DFT results

According to MACE-MPA-0+D3(BJ) (machine-learned potential), orthorhombic ordered In₀.₂Ga₀.₂Al₀.₆P (No. 44) (biaxial ε∥ = -0.5%, (001) plane) has a volume of 21.2 A^3/atom. According to HSE06, trigonal Zn₂Pd₂Sc (No. 164) has a volume of 17.7 A^3/atom. At the r2SCAN+D3(BJ) level, As4Se3Te3 (Cm) shows a volume of 25.8 A^3/atom. At the N12-SX level, WC-type zirconium monotelluride shows a volume of 23.5 A^3/atom. In experiments on it, the volume is 23.68 Å³/atom (diffraction). According to r²SCAN, orthorhombic InLuCsF₇ (No. 38) has a volume of 16.4 A^3/atom. According to MACE-MPA-0 (machine-learned potential), tetragonal ordered CuSn₀.₅Ge₀.₅P₂ (No. 82) has a volume of 20.5 A^3/atom. At the r²SCAN level, tetragonal Cu₃AsS₄ (No. 121) (uniaxial strain ∥ [100]: +2%) shows a volume of 18.2 A^3/atom. In the lab, unstrained Cu3AsS4 (Pmn21) shows a volume of 18.46 Å³/atom (diffraction). At the HSE06 level, orthorhombic GaSrSi (No. 47) shows a volume of 24.0 A^3/atom. At the r2SCAN+D3(BJ) level, trigonal bismuth selenochloride (No. 156) shows a volume of 29.8 A^3/atom. According to r²SCAN, NaLi3Be2Te2S2 (Cm) has a volume of 19.6 A^3/atom. At the SevenNet-l3i5 (machine-learned potential) level, tetragonal IrV₈ (No. 139) shows a volume of 13.8 A^3/atom. At the LDA level, SrCaCu4Si4 (Cmmm) shows a volume of 15.7 A^3/atom. According to HSE06, rhombohedral Zn₄NiY (No. 160) has a volume of 16.1 A^3/atom. According to PBEsol, monoclinic ScAsSe₃ (No. 11) has a volume of 23.8 A^3/atom. At the AM05 level, platinum shows a volume of 14.9 A^3/atom. Measurements on Pt (Fm-3m) find a volume of 15.09 Å³/atom (diffraction). According to SevenNet-0 (machine-learned potential), Ca4AuCu (I422) (-1% biaxial strain in the (001) plane) has a volume of 29.0 A^3/atom. At the r2SCAN+D3(BJ)-ATM+SOC level, LaPt2Au (P4/mmm) shows a volume of 19.3 A^3/atom. According to GFN1-xTB (tight binding), tetragonal ordered Sn₀.₃Si₀.₇ (No. 119) (uniaxial strain ∥ [110]: +3%) has a volume of 25.2 A^3/atom. According to r²SCAN, orthorhombic ScGe₂NbO₆ (No. 38) has a volume of 13.6 A^3/atom. At the PBEsol level, tetragonal Li₂SrSiTe₄ (No. 121) (biaxial ε∥ = +1.6%, (001) plane) shows a volume of 29.4 A^3/atom. At the LDA level, orthorhombic GaTiSi (No. 63) (biaxial ε∥ = +2.4%, (001) plane) shows a volume of 14.8 A^3/atom. At the r2SCAN+rVV10 level, cubic IrRuTiMg (No. 216) (biaxial ε∥ = -1%, (111) plane) shows a volume of 14.3 A^3/atom. At the rVV10 level, trigonal ordered Ge₀.₂₅Sn₀.₇₅S₁.₇₅Se₀.₂₅ (No. 156) shows a volume of 23.2 A^3/atom. At the PET-OMAD-S (machine-learned potential) level, monoclinic ordered Hg₀.₅Zn₀.₅Se₀.₇₅Te₀.₂₅ (No. 6) shows a volume of 26.8 A^3/atom. At the WC level, tetragonal ordered Cs₀.₅K₀.₅CdAs (No. 99) shows a volume of 28.8 A^3/atom. According to SevenNet-0 (machine-learned potential), monoclinic BiLu₂AsO₈ (No. 5) has a volume of 12.4 A^3/atom. According to r2SCAN+rVV10, orthorhombic molybdenum diphosphide (No. 36) (biaxial ε∥ = -2%, (100) plane) has a volume of 14.3 A^3/atom. At the r²SCAN level, rhombohedral ScRbSe₂ (No. 166) shows a volume of 27.7 A^3/atom. At the r²SCAN level, L11 PtPd shows a volume of 15.1 A^3/atom. According to rev-vdW-DF2, trigonal ordered In₀.₅Ga₀.₅S₀.₅Se₀.₅ (No. 156) (biaxial ε∥ = -1.5%, (0001) plane) has a volume of 25.2 A^3/atom. At the r²SCAN level, monoclinic Ni₃Ti₂ (No. 12) shows a volume of 12.5 A^3/atom. At the LDA level, rhombohedral ordered Cd₀.₈Zn₀.₂S₀.₂Te₀.₈ (No. 160) shows a volume of 30.4 A^3/atom.